Computed values

C₁₃H₁₂N₂O₂ (P-1) by r²SCAN+D4 → average volume per atom 9.3 Å^3/atom; vs experimental value: volume = 10.06 Å³/atom (298 K, diffraction)
MnCo₂InN (manganese cobalt indium nitride) (P4/mmm) by r²SCAN (remark: doubtful) → average volume per atom 11.8 Å^3/atom
Rb₃FeO₄ (rubidium iron oxide) (I4/mmm) by MACE-MPA-0 (machine-learned potential) → average volume per atom 20.5 Å^3/atom
PbC2O4 (C2/c), -0.8% biaxial strain in the (010) plane by r²SCAN+rVV10 → average volume per atom 12.8 Å^3/atom
Ba₃Pb₂Nb₄O₁₅ (barium lead niobium oxide) (P3m1) by HSE06 → average volume per atom 14.0 Å^3/atom
Mg₂TaN₃ (magnesium tantalum nitride) (C2/c), -1.5% uniaxial strain parallel to [010] by PBEsol → average volume per atom 12.1 Å^3/atom
In₅AlSb₃As₃ (P3m1) by PBEsol → average volume per atom 30.5 Å^3/atom
Ti₄AlN₃ MAX phase, +3% (10-10) biaxial strain by HSE06 → average volume per atom 11.6 Å^3/atom; vs experimental value: unstrained Ti4AlN3 (P63/mmc): volume = 11.33 Å³/atom (diffraction)
Zn3PbHg2S6 (P1) by r²SCAN → average volume per atom 23.7 Å^3/atom
C₅H₅NO₃S (P2₁/c), under 2 GPa pressure by r²SCAN+D3(BJ) → average volume per atom 8.8 Å^3/atom; vs experimental value: C5H5NO3S (P21/c) at ambient pressure: volume = 10.26 Å³/atom (298 K, diffraction)
Ti₅Mo₄Ru intermetallic (P4/mmm) by r²SCAN → average volume per atom 15.4 Å^3/atom
Sn₂Ge₂SSe₃ (I4/mmm) by GAM → average volume per atom 27.0 Å^3/atom
Ag₂TcF₆ (silver technetium fluoride) (P-3m1) by r²SCAN → average volume per atom 12.8 Å^3/atom
Ti2HfS4Se2 (Cm), at 2 GPa by r²SCAN+D3(BJ) → average volume per atom 20.1 Å^3/atom
TiGeSe₄O₁₂ (P-1) by MACE-MPA-0 (machine-learned potential) → average volume per atom 15.6 Å^3/atom
LaLi5 (F-43m) by SevenNet-0 (machine-learned potential) → average volume per atom 24.3 Å^3/atom
Ca₃ScNSb₂ (Immm), -0.5% uniaxial strain parallel to [010] by PBEsol → average volume per atom 23.5 Å^3/atom
Y3CuSe6 (P-1) by PBEsol → average volume per atom 24.0 Å^3/atom
SrPdAs (P-6m2) by PBEsol → average volume per atom 23.1 Å^3/atom
MoSb2 (Pnnm) by PBEsol → average volume per atom 23.0 Å^3/atom
La₃Li₂Sn₂ intermetallic (Immm) by PET-MAD-S 1.6 (machine-learned potential) → average volume per atom 28.9 Å^3/atom
Co₂BiSbO₆ (R-3), nonmagnetic calculation by BEEF-vdW → average volume per atom 13.8 Å^3/atom
Zr2Ti4GeAs2 (Amm2), at 1.5 GPa by PBEsol → average volume per atom 17.0 Å^3/atom
Ga₂Al₅N₄Bi₃ (R3m) by PET-OMAD-S (machine-learned potential) → average volume per atom 17.2 Å^3/atom
CoNi₃ intermetallic (I4/mmm) by r²SCAN → average volume per atom 10.6 Å^3/atom
IrRhPt₄Al₈ intermetallic (P2/m) by PBEsol → average volume per atom 15.0 Å^3/atom
CV₂ (P-3m1), -2.4% uniaxial strain parallel to [0001] by GFN1-xTB (tight binding) → average volume per atom 10.7 Å^3/atom; vs experimental value: unstrained CV2 (Pbcn): volume = 10.99 Å³/atom (diffraction)
ScGe₂BiSe₅ (R3m) by LDA → average volume per atom 24.4 Å^3/atom
B2 ScZn (Pm-3m) by PBEsol → average volume per atom 18.0 Å^3/atom; vs experimental value: volume = 18.80 Å³/atom (diffraction)
SmPdGe (Cmcm) by PET-OMat-S (machine-learned potential) → average volume per atom 21.0 Å^3/atom
CrTe₅ (chromium telluride) (Cmcm) by BEEF-vdW → average volume per atom 33.6 Å^3/atom
Ge3Te4 (R-3m) by r²SCAN+rVV10 → average volume per atom 27.4 Å^3/atom